Calculated properties

Co [R-3m] was studied in HSE06 hybrid DFT (remark: doubtful: the run may have ended in a false, metastable or unconverged electronic or spin state), where its lowest optical-branch frequency at the BZ center (negative for an imaginary mode) equals 29.65 cm⁻¹. Within DFT (PBEsol), Hf<sub>2</sub>Zr<sub>4</sub>B<sub>3</sub>C [C2] is found to have a formation energy from the elements of -0.48 eV atom⁻¹. Ru<sub>3</sub>As<sub>7</sub>P<sub>5</sub> [P1] was studied in DFT (PBEsol) (remark: doubtful), where its mean electronic dielectric constant ε<sub>∞</sub> equals 20.81 and its static refractive index n(0) averaged over directions equals 4.562. Zn<sub>5</sub>Se<sub>3</sub>STe [Cm] ((001) in-plane biaxial strain of +2%) was studied in r2SCAN meta-GGA, where its E(ε) − E(0) equals 4.871 meV atom⁻¹ and its mean in-plane stress σ<sub>∥</sub> (positive = tensile) equals 1.656 GPa. Within r²SCAN+SOC, SrLaIr<sub>4</sub>Ge<sub>4</sub> [Cmmm] is found to have a DOS within ~0.2 eV of E<sub>F</sub> of 0.338 states/eV per atom. Mn<sub>6</sub>Bi<sub>3</sub>Se<sub>2</sub>S [C2/m] was studied in PBEsol+DMFT (remark: not the ground state), where its calculated E<sub>g</sub> equals 0.00 eV. NiCuAg<sub>3</sub> [Cm] (16 GPa) was studied in AM05, where its volume equals 13.1 Å³/atom. Within PET-OMAD-S+D3(BJ) (machine-learned potential), Cd<sub>3</sub>Hg<sub>2</sub>STe<sub>4</sub> [R3m] is found to have a bulk modulus of 48 GPa. Within MACE-MPA-0 (machine-learned potential), AuGaO<sub>2</sub> [R-3m] is found to have a single-crystal elastic constant C44 of 31.61 GPa, a VRH Poisson's ratio of 0.337, a polycrystalline longitudinal sound velocity of 4.479 km s⁻¹, a transverse sound velocity v<sub>t</sub> of the polycrystalline aggregate of 2.223 km s⁻¹ and a Debye temperature derived from elastic moduli of 318.8 K. Within SevenNet-l3i5 (machine-learned potential), Co2RhNi3Zn6 [Immm] (remark: without LO-TO splitting) is found to have a top zone-centre optical mode of 247 cm⁻¹. In experiments on MgSiN2 (Pna21), the shear modulus is 113 GPa (powder) and the Young's modulus is 281 GPa (powder). chalcopyrite MgSiN<sub>2</sub> was studied in r2SCAN meta-GGA, where its polycrystalline shear modulus in the Voigt-Reuss-Hill approximation equals 107.9 GPa, its E<sub>VRH</sub> equals 272.3 GPa, its single-crystal elastic constant C11 equals 329.8 GPa, its single-crystal elastic constant C12 equals 100.4 GPa and its single-crystal elastic constant C13 equals 163.2 GPa. Ba2SeH2 [P-3m1] was studied in r2SCAN meta-GGA, where its calculated lowest direct band-gap energy E<sub>dir</sub> equals 2.698 eV. When unstrained BaTa2O6 (tetragonal, P4/mbm) is measured, the band gap is 3.8 eV. BaTa<sub>2</sub>O<sub>6</sub> [P4/mmm] (using the SrTa<sub>2</sub>O<sub>6</sub> cell parameters) was studied in HSE06 hybrid DFT, where its calculated lowest direct band-gap energy E<sub>dir</sub> equals 4.093 eV. Within HSE06 hybrid DFT, Cs<sub>3</sub>Ag<sub>2</sub>AuCl<sub>6</sub> [C2/m] is found to have a calculated lowest direct band-gap energy E<sub>dir</sub> of 4.886 eV, a polycrystalline shear modulus in the Voigt-Reuss-Hill approximation of 1.14 GPa, an E<sub>VRH</sub> of 3.25 GPa, a VRH Poisson's ratio of 0.429, a polycrystalline longitudinal sound velocity of 1.794 km s⁻¹ and a transverse sound velocity v<sub>t</sub> of the polycrystalline aggregate of 0.634 km s⁻¹. Within HSE06 hybrid DFT, Ca3Mg2Cu2As4 [P-3m1] (on the lattice of Sr3Mg2Cu2As4) is found to have a calculated E<sub>g</sub> of 0.87 eV. Within optPBE-vdW, RuCuNiAl<sub>3</sub> [P3m1] is found to have a volume of 13.1 Å³/atom. Within HSE12, B<sub>4</sub>P<sub>2</sub>AsSb [Amm2] (5 GPa) is found to have a calculated lowest direct band-gap energy E<sub>dir</sub> of 1.602 eV. cubic WYbF6 [Fm-3m] was studied in SevenNet-0 (machine-learned potential), where its bulk modulus equals 67 GPa. Cs3K2AuSb2 [R-3m] (+2.4% biaxial strain in the (0001) plane) was studied in r2SCAN meta-GGA, where its lattice strain perpendicular to the (0001) planes equals -0.514 %. Sc<sub>2</sub>ZrN<sub>3</sub> [Immm] was studied in SevenNet-l3i5 (machine-learned potential), where its volume equals 11.8 Å³/atom. Sn<sub>4</sub>Se<sub>3</sub>S<sub>3</sub> [P2/m] was studied in r2SCAN meta-GGA, where its DOS within ~0.4 eV of E<sub>F</sub> equals 0.359 states/eV per atom. MgHgSn<sub>2</sub>As<sub>2</sub>P<sub>2</sub> [C2] was studied in r2SCAN meta-GGA, where its volume equals 26.6 Å³/atom. Within r2SCAN meta-GGA, Nb<sub>8</sub>Hf [I4/mmm] is found to have a calculated E<sub>g</sub> of 0.00 eV. HfZrSn<sub>2</sub>S<sub>8</sub> [C2/m] was studied in rVV10, where its volume equals 23.4 Å³/atom.